Simulation summary

HSE06 hybrid DFT predicts that GaAlNSb in P3m1 has a calculated band gap of 0.00 eV.
r2SCAN meta-GGA predicts that CuAl₂O₄ spinel (-0.5% strain applied along the [001] axis) (remark: doubtful: the cells may differ in a second way, such as a distortion that only some of them made, so their differences needn't come from the stated change) has a mean atomic volume of 9.5 Å³ per atom. Experiment gives unstrained CuAl2O4 (Fd-3m) a volume of 9.40 Å³/atom (diffraction).
r²SCAN+rVV10 predicts that TiZrVS₆ in #156 has a net magnetization of 0.11 μB per atom.
DFT-LDA predicts that Y₂Co₅P₂ in #123 (remark: doubtful: it includes the strain energy of another functional's geometry) has a formation energy from the elements of -0.66 eV atom⁻¹.
mBEEF predicts that MgHfPtZn in P42/mmc (+2.4% biaxial strain in the (001) plane) has a mean atomic volume of 16.8 Å³ per atom.
GLLB-SC gives GaAlN₂ in #8 an average electron effective mass of 0.26 m_e.
HSE06 hybrid DFT predicts that rock-salt YAs in #225 has an electronic density of states near the Fermi level (within about 0.2 eV) of 0.059 states/eV per atom.
r2SCAN meta-GGA predicts that ZrMo₇ in #123 has a calculated band gap of 0.00 eV.